Relaxed structures from a DFT study of K on C's site in Si2CN4 (Aea2)

They can include metastable forms and reference structures, such as a clean host or a free molecule. Learned potentials proposed many of the starting structures, and made any amorphous part.

A periodic cell (C11KN48Si24, charge -3), relaxed in DD-RSH-CAM with forces of up to 0.11 eV/Å left:
84
Lattice="10.9346 0 0 5.4673 -6.963 -7.2743 5.4673 6.963 -7.2743" pbc="T T T"
C 16.358 0.032 -14.37
K 11.187 -0.304 -12.83
N 19.384 -1.203 -11.979
C 19.113 -0.037 -11.993
N 18.904 1.135 -11.999
N 13.875 -1.172 -11.627
C 13.699 0.028 -11.563
N 13.472 1.185 -11.458
Si 10.405 -2.818 -9.777
N 10.899 -1.184 -9.794
Si 16.888 2.733 -9.755
Si 13.099 -4.233 -9.717
Si 7.681 -4.081 -9.655
Si 15.839 -2.883 -9.664
N 16.748 1.041 -9.656
Si 11.351 2.856 -9.723
Si 14.135 3.989 -9.75
Si 8.62 4.152 -9.709
C 10.92 0.005 -9.634
C 16.426 -0.093 -9.536
N 10.966 1.19 -9.527
N 16.118 -1.239 -9.398
N 11.599 -3.777 -8.967
N 14.323 -3.284 -8.95
N 8.895 -3.04 -8.976
N 7.401 3.223 -9.005
N 15.551 3.442 -8.956
N 17.108 -3.75 -8.9
N 12.835 3.195 -8.934
N 10.127 3.785 -8.927
N 9.084 -0.699 -7.452
Si 11.382 -4.102 -7.294
Si 14.148 -2.844 -7.302
Si 8.801 -2.343 -7.332
C 8.602 0.426 -7.288
Si 13.024 2.806 -7.286
Si 10.298 4.169 -7.256
N 13.693 -1.205 -7.169
Si 7.333 3.285 -7.207
Si 15.91 3.705 -7.24
Si 6.245 -3.761 -7.148
C 13.521 -0.028 -7.141
N 13.329 1.149 -7.079
N 8.231 1.527 -7.145
N 6.264 4.718 -7.057
N 10.793 5.807 -7.105
N 11.014 -5.743 -7.045
N 10.211 -3.099 -6.564
N 12.916 -3.79 -6.547
N 15.628 -3.138 -6.526
N 7.448 -2.756 -6.456
N 5.891 2.382 -6.5
N 11.538 3.204 -6.497
N 14.291 3.706 -6.543
N 8.816 3.95 -6.458
N 6.745 -5.107 -6.339
Si 7.476 -4.193 -5.084
Si 13.057 -4.163 -4.882
Si 10.287 -2.858 -4.87
Si 4.833 -2.812 -4.852
Si 14.174 4.069 -4.88
Si 5.949 2.578 -4.828
Si 11.41 2.791 -4.83
Si 8.669 4.193 -4.784
N 5.017 -1.151 -4.61
N 10.679 -1.212 -4.563
C 10.892 -0.042 -4.619
N 11.123 1.133 -4.62
C 5.365 -0.045 -4.376
N 11.542 -3.825 -4.156
N 6.077 -3.668 -4.067
N 8.808 -3.284 -4.147
N 3.329 -3.23 -4.103
N 5.68 1.071 -4.074
N 7.455 3.138 -4.107
N 12.917 3.211 -4.079
N 4.732 3.655 -4.138
N 10.187 3.709 -4.056
N 2.896 -1.13 -2.277
C 2.748 0.053 -2.256
N 8.437 -1.268 -2.219
C 8.215 -0.096 -2.224
N 8.008 1.087 -2.175
N 2.628 1.243 -2.233
